{"formula": "cadmium zinc sulfide Cd₃ZnS₄", "sg": "I4̄2m, #121", "xc": "HSE", "calculated smallest direct band-gap energy Eg,dir [eV]": 2.30, "ρ [g/cm³]": 4.59, "energy relative to competing phases [meV per atom]": 9}
{"formula": "strontium manganese zirconium oxide SrMnZr₇O₁₆", "sg": "P1, #1", "xc": "r2SCAN0", "calculated smallest direct band-gap energy Eg,dir [eV]": 6.21, "ρ [g/cm³]": 5.58, "energy relative to competing phases [meV per atom]": 40}
{"formula": "calcium hydroxide", "sg": "P3̄m1, #164", "xc": "HSE", "calculated smallest direct band-gap energy Eg,dir [eV]": 6.13}
{"formula": "cadmium orthogermanate", "sg": "Pnma, #62", "xc": "HSE", "calculated smallest direct band-gap energy Eg,dir [eV]": 3.08, "calculated electronic band gap Eg with SOC included [eV]": 3.08, "lab value": "optical gap 3.15 eV (taken as an indirect transition, at an unstated temperature, from photoelectrolysis spectra)"}
{"formula": "Ge4 O9 Ra1", "sg": "P321, #150", "xc": "HSE", "calculated smallest direct band-gap energy Eg,dir [eV]": 5.00}
{"formula": "Cd1 In4 P4 Se1", "sg": "R3m, #160", "xc": "HSE", "calculated smallest direct band-gap energy Eg,dir [eV]": 1.25}
{"formula": "Al1 Cd1 Sb1 Te1", "sg": "Pmn2₁, #31", "xc": "HSE", "calculated smallest direct band-gap energy Eg,dir [eV]": 1.73, "calculated electronic band gap Eg with SOC included [eV]": 1.51}
{"formula": "ScAlO3 perovskite", "sg": "Pnma", "xc": "r²SCAN", "calculated smallest direct band-gap energy Eg,dir [eV]": 5.36}
{"formula": "zirconium titanium oxide ZrTi₂O₆", "sg": "C2/m, #12", "xc": "HSE", "calculated smallest direct band-gap energy Eg,dir [eV]": 4.88, "calculated electronic band gap Eg with SOC included [eV]": 4.67, "ρ [g/cm³]": 4.56, "energy relative to competing phases [meV per atom]": 53, "lab value": "ZrTi2O6 (srilankite, Pbcn): density 4.77 g/cm³"}
{"formula": "silver cadmium aluminum telluride AgCdAlTe₃", "sg": "Cm, #8", "xc": "HSE", "calculated smallest direct band-gap energy Eg,dir [eV]": 1.34}
{"formula": "gold tantalum oxide AuTaO₃", "sg": "C2/m, #12", "xc": "HSE", "calculated smallest direct band-gap energy Eg,dir [eV]": 2.57, "calculated electronic band gap Eg with SOC included [eV]": 2.42}
{"formula": "Ge1 Mg2 N4 Si1", "sg": "Pc, #7", "xc": "HSE", "calculated smallest direct band-gap energy Eg,dir [eV]": 5.07, "calculated electronic band gap Eg with SOC included [eV]": 4.88}
{"formula": "MgO", "sg": "Fm-3m", "xc": "r²SCAN", "calculated smallest direct band-gap energy Eg,dir [eV]": 5.73, "lab value": "band gap 8.0 eV (NaCl type)"}
{"formula": "Ag3SbSe4", "sg": "I-42m", "xc": "HSE", "calculated smallest direct band-gap energy Eg,dir [eV]": 0.51}
{"formula": "Cu2GeSeS2", "sg": "Imm2", "xc": "HSE", "calculated smallest direct band-gap energy Eg,dir [eV]": 0.69, "calculated electronic band gap Eg with SOC included [eV]": 0.69}
{"formula": "In5SnSb3Te", "sg": "P1", "xc": "HSE", "calculated smallest direct band-gap energy Eg,dir [eV]": 0.21, "calculated electronic band gap Eg with SOC included [eV]": 0.00}
{"formula": "orthorhombic Y2TiO5", "sg": "Pnma", "xc": "PBE0", "calculated smallest direct band-gap energy Eg,dir [eV]": 6.16, "ρ [g/cm³]": 4.76, "energy relative to competing phases [meV per atom]": -28}
{"formula": "Bi1 Ca1 O6 Sm1 Sr1", "sg": "P1̄, #2", "xc": "HSE", "remark": "4f levels left out", "calculated smallest direct band-gap energy Eg,dir [eV]": 3.87}
{"formula": "BaLa2F8", "sg": "C2/m", "xc": "PBE0", "calculated smallest direct band-gap energy Eg,dir [eV]": 9.90, "ρ [g/cm³]": 5.30, "energy relative to competing phases [meV per atom]": 26}
{"formula": "barium hexatitanate", "sg": "P1̄, #2", "xc": "HSE", "calculated smallest direct band-gap energy Eg,dir [eV]": 4.42, "ρ [g/cm³]": 4.58, "energy relative to competing phases [meV per atom]": 10}
{"formula": "calcium magnesium phosphide CaMg₂P₂", "sg": "P3̄m1, #164", "xc": "HSE", "calculated smallest direct band-gap energy Eg,dir [eV]": 3.20}
{"formula": "indium titanium oxide In₂Ti₂O₇", "sg": "Fd3̄m, #227", "xc": "HSE", "calculated smallest direct band-gap energy Eg,dir [eV]": 2.24, "calculated electronic band gap Eg with SOC included [eV]": 2.02}
{"formula": "Ge1 Sc2 Te4", "sg": "R3̄m, #166", "xc": "HSE", "calculated smallest direct band-gap energy Eg,dir [eV]": 1.44, "calculated electronic band gap Eg with SOC included [eV]": 0.96}
{"formula": "silver tin selenide Ag₄SnSe₅", "sg": "P2₁/c, #14", "xc": "HSE", "calculated smallest direct band-gap energy Eg,dir [eV]": 0.65}
{"formula": "thallium calcium chloride TlCa₂Cl₅", "sg": "P2₁/c, #14", "xc": "HSE", "calculated smallest direct band-gap energy Eg,dir [eV]": 5.15}
{"formula": "calcium titanium fluoride CaTiF₅", "sg": "C2/c, #15", "xc": "HSE", "calculated smallest direct band-gap energy Eg,dir [eV]": 3.33}
{"formula": "cobalt tin telluride Co₂Sn₃Te₃", "sg": "R3̄, #148", "xc": "HSE", "calculated smallest direct band-gap energy Eg,dir [eV]": 1.09, "calculated electronic band gap Eg with SOC included [eV]": 1.04}
{"formula": "hafnium tin oxide HfSnO₄", "sg": "Cmmm, #65", "xc": "HSE", "calculated smallest direct band-gap energy Eg,dir [eV]": 4.11}
{"formula": "sodium silver fluoride NaAgF₄", "sg": "I4/mcm, #140", "xc": "HSE", "calculated smallest direct band-gap energy Eg,dir [eV]": 3.50}
{"formula": "As3 In5 Se3", "sg": "Cm, #8", "xc": "HSE", "calculated smallest direct band-gap energy Eg,dir [eV]": 1.07, "calculated electronic band gap Eg with SOC included [eV]": 1.00}
{"formula": "C1 Ga3 N3 Si1", "sg": "Pm, #6", "xc": "HSE", "calculated smallest direct band-gap energy Eg,dir [eV]": 3.82, "calculated electronic band gap Eg with SOC included [eV]": 3.82}
{"formula": "chalcopyrite magnesium silicon arsenide", "xc": "HSE", "calculated smallest direct band-gap energy Eg,dir [eV]": 1.76, "lab value": "optical gap 1.83 eV (at an unstated temperature)"}